Computed values

Within PBE+U, Ba2SrV2O6 (No. 139) is found to have a mean atomic volume of 15.4 Å^3/atom.
Experiment gives unstrained AgInSe2 (I-42d) a volume of 27.27 Å³/atom (diffraction). CuAu-ordered AISe (No. 115) (-1.5% biaxial strain in the (110) plane) was studied in DFT (LDA), where its mean atomic volume equals 26.3 Å^3/atom.
Within DFT-PBE, La2PbGeO6 (No. 87) is found to have a mean atomic volume of 14.6 Å^3/atom.
Within DFT-PBE, ScInAl2O6 (No. 146) (-1% biaxial strain in the (11-20) plane) is found to have a calculated band-gap energy of 3.56 eV.
Within DFT-PBE, Sr2BiNbO6 (No. 123) is found to have a density of states N(E) averaged over approximately EF ± 0.2 eV of 0.127 states/eV per atom.
Ti2VCN2 (P-3m1) (+1.6% uniaxial strain along [0001]) was studied in GFN1-xTB (tight binding), where its mean atomic volume equals 8.9 Å^3/atom.
Within PET-OMat-S (machine-learned potential), CoPt2Si6 (No. 139) (remark: without LO-TO splitting) is found to have a highest Γ-point phonon frequency of 399 cm^-1.
Sb2Ga3As5 (No. 8) was studied in DFT-PBE (remark: doubtful: the cells may differ in a second way, such as a distortion that only some of them made, so their differences needn't come from the stated change), where its D_calc equals 5.292 g/cc, its average nearest-neighbor distance equals 2.562 angstrom, its lattice parameter a equals 6.945 angstrom, its lattice parameter b equals 4.044 angstrom, its lattice constant c equals 18.50 angstrom and its angle between the a and c axes of the conventional cell equals 92.10 deg.
ZnBi2Te4 (No. 166) was studied in rev-vdW-DF2, where its formation enthalpy equals -0.21 eV per atom.
Within DFT (LDA), an atomically thin sheet of titanium(II) bromide (TiBr2) is found to have an E_vac − E_CBM of 4.21 eV.
ordered Ga0.5Al0.5As (No. 8) (-1.6% biaxial strain in the (100) plane) was studied in DFT-PBEsol, where its mh* (harmonic average over directions) equals 0.188 mₑ, its strain energy per atom equals 6.217 meV/atom and its average of the two in-plane principal stresses (tension taken as positive) equals -2.741 GPa.
HgGeSe2 (No. 31) was studied in hybrid DFT (HSE06), where its calculated Eg (direct) equals 1.089 eV.
Ge2Ga2O5 (No. 164) was studied in DFT (LDA), where its formation enthalpy equals -1.46 eV per atom.
Within PBE+D3(BJ), ordered W0.75Mo0.25S2 (No. 25) (+1.6% biaxial strain in the (010) plane) is found to have a lattice parameter a of 3.204 angstrom, a lattice parameter b of 12.07 angstrom, a lattice constant c of 5.549 angstrom, a D_calc of 6.997 g/cc, an average nearest-neighbor distance of 2.415 angstrom and a minimum distance from W to its nearest neighbors of 2.409 angstrom.
Within DFT (r2SCAN), Ru2Rh (No. 15) (+2.4% uniaxial strain along [001], other dimensions held) is found to have an average nearest-neighbor distance of 2.659 angstrom, a minimum distance from Ru to its nearest neighbors of 2.659 angstrom and a d_max from Ru to its first coordination shell of 2.727 angstrom.
Within DFT-PBE, ordered Ta0.5Nb0.5P (No. 12) is found to have a formation enthalpy of -0.57 eV per atom.
Within DFT-PBEsol, Mo5As4 (No. 87) (+3.38% shear strain between [100] and [001]) is found to have a density of states N(E) averaged over approximately EF ± 0.2 eV of 0.472 states/eV per atom, a strain energy per atom of 6.261 meV/atom and a τ of 3.579 GPa.
Within DFT-PBEsol, ordered Al0.75In0.25N (No. 8) (-0.75% uniaxial strain along [010]) is found to have a calculated Eg (direct) of 2.176 eV.
As measured, NaSb (monoclinic, P21/c) has a density of 4.03 g/cm³ (calculated from crystal structure). Within DFT-PBEsol, NaSb (No. 123) is found to have a D_calc of 4.789 g/cc, an average nearest-neighbor distance of 3.233 angstrom, a lattice parameter a of 3.233 angstrom, a lattice constant c of 4.803 angstrom and an avg. NN distance at the Sb site (12 neighbors) of 3.288 angstrom.
Within rev-vdW-DF2, ordered W0.5Mo0.5S2 (No. 187) is found to have a D_calc of 6.292 g/cc, an average nearest-neighbor distance of 2.413 angstrom, a lattice parameter a of 3.170 angstrom, a lattice constant c of 12.38 angstrom and an avg. NN distance at the S site (3 neighbors) of 2.413 angstrom.
In experiments on NbP (I41md), the bulk modulus is 207 GPa (synchrotron XRD in a diamond anvil cell). Within DFT-PBE, niobium monophosphide (NbP) (No. 194) is found to have a B0 of 137 GPa.
SbVSe4 (P-6m2) (+2% biaxial strain in the (0001) plane, other dimensions held) was studied in PBE+D3(BJ), where its density of states N(E) averaged over approximately EF ± 0.2 eV equals 0.445 states/eV per atom, its degree of spin polarisation around EF equals -1.82 %, its max. atomic spin moment ms equals 1.064 Bohr magnetons, its strain energy per atom equals 7.054 meV/atom and its average of the two in-plane principal stresses (tension taken as positive) equals 2.429 GPa.
BaSrTi2O6 (Amm2) (at 2 GPa) was studied in DFT (r2SCAN), where its conduction-band effective mass equals 0.65 mₑ.
TaWCo6 (No. 225) was studied in DFT (LDA) (remark: doubtful: the average over energy may be far from the value at the Fermi level itself, and can even change the other way), where its density of states N(E) averaged over approximately EF ± 0.2 eV equals 0.922 states/eV per atom.
Within DFT-PBEsol, ordered Mg0.5Cd0.25Zn0.25O (No. 6) (remark: doubtful) is found to have a mh* (harmonic average over directions) of 0.747 mₑ.
Within revPBE, ordered Hf0.75Zr0.25O2 (No. 10) (remark: doubtful) is found to have a conduction-band effective mass of 1.01 mₑ.
Within DFT-PBEsol, Li2BiNbO6 (R3) is found to have a D_calc of 6.202 g/cc, an average nearest-neighbor distance of 1.970 angstrom, a lattice parameter a of 5.221 angstrom, a lattice constant c of 14.01 angstrom and an avg. NN distance at the Bi site (6 neighbors) of 2.114 angstrom.
Within DFT (r2SCAN), LaBiAl2O6 (No. 121) (-0.5% uniaxial strain along [001]) is found to have a conduction-band effective mass of 0.31 mₑ.
When Nb2O5 (amorphous) at ambient pressure is measured, the band gap is 3.4 eV. diniobium pentoxide (Nb2O5) (No. 139) (at 5 GPa) was studied in HSE06@PBE, where its calculated band-gap energy equals 2.98 eV.
Within MS2, ScVB4 (No. 47) is found to have a calculated band-gap energy of 0.00 eV.
ordered Rb0.5K0.5CaF3 (No. 225) (+3% uniaxial strain along [001], other dimensions held) was studied in DFT (r2SCAN), where its average nearest-neighbor distance equals 2.419 angstrom, its minimum distance from K to its nearest neighbors equals 3.142 angstrom and its d_max from K to its first coordination shell equals 3.189 angstrom.
Within rVV10, ordered W0.25Mo0.75Te2 (No. 25) (remark: without LO-TO splitting) is found to have a highest Γ-point phonon frequency of 272 cm^-1.